Simulation summary

PET-OMat-S+D3(BJ) (machine-learned potential) gives InCl2Br [C2/m] (+1.5% shear strain between [010] and [001]) a lowest Γ-point phonon frequency excluding acoustic modes (imaginary reported as negative) of 53.21 cm^-1.
DFT-PBEsol predicts that InGaPSb [R3m] has a lowest Γ-point phonon frequency excluding acoustic modes (imaginary reported as negative) of 40.74 cm^-1.
DFT-HSE06 predicts that Ag3PS4 [Pmn21] (+0.5% biaxial strain in the (001) plane) has a lowest Γ-point phonon frequency excluding acoustic modes (imaginary reported as negative) of 29.61 cm^-1.
DFT-HSE06 gives BaMgAu2V2O8 [P-3] a lowest Γ-point phonon frequency excluding acoustic modes (imaginary reported as negative) of 18.49 cm^-1.
MACE-MPA-0 (machine-learned potential) predicts that Hf4NiZn [Cmmm] (on the lattice of Hf4PdZn) has a lowest Γ-point phonon frequency excluding acoustic modes (imaginary reported as negative) of -52.07 cm^-1.
DFT-HSE06 gives IrPdCuGa [F-43m] (+2% biaxial strain in the (001) plane) a lowest Γ-point phonon frequency excluding acoustic modes (imaginary reported as negative) of 136.9 cm^-1.
rVV10 predicts that ZrPt2SSe5 [P3m1] (+1.5% uniaxial strain along [0001]) has a lowest Γ-point phonon frequency excluding acoustic modes (imaginary reported as negative) of 23.28 cm^-1.
DFT-PBEsol predicts that Y2GeSi2 [Immm] has a lowest Γ-point phonon frequency excluding acoustic modes (imaginary reported as negative) of 93.49 cm^-1, an electron-phonon coupling constant λ of 0.267 and an electronic mean free path ℓ at 300 K of 11.15 nm.
In experiments on unstrained MoTe2 (P63/mmc), the thermal conductivity is 19 W/(m K) (single crystal, in the basal plane, 300 K, beam-offset TDTR) and the thermal conductivity is 2.5 W/(m K) (single crystal, along c, 300 K, TDTR). r2SCAN+rVV10 predicts that 2H-molybdenum ditelluride (-2% biaxial strain in the (0001) plane) has a lowest Γ-point phonon frequency excluding acoustic modes (imaginary reported as negative) of 23.92 cm^-1, an average κL at 300 K of 18.76 W/(m·K), a basal-plane (⊥ c) lattice thermal conductivity at T = 300 K of 26.88 W/(m·K), a c-axis phonon thermal conductivity κph at T = 300 K of 2.516 W/(m·K) and a directionally averaged lattice thermal conductivity at 300 K without isotope scattering of 20.03 W/(m·K).
DFT-r2SCAN gives BaMgAsCl [P4/nmm] a lowest Γ-point phonon frequency excluding acoustic modes (imaginary reported as negative) of 51.28 cm^-1, a ⟨ε∞⟩ of 5.843, a direction-averaged n(0) of 2.417 and a refractive index difference ne − no of -0.273.
DFT-r2SCAN gives MgSnAs2 [Pna2_1] (on the lattice of MgGeAs2) a lowest Γ-point phonon frequency excluding acoustic modes (imaginary reported as negative) of 32.62 cm^-1.
DFT-r2SCAN predicts that CsHg2 [Imma] has a lowest Γ-point phonon frequency excluding acoustic modes (imaginary reported as negative) of 18.40 cm^-1.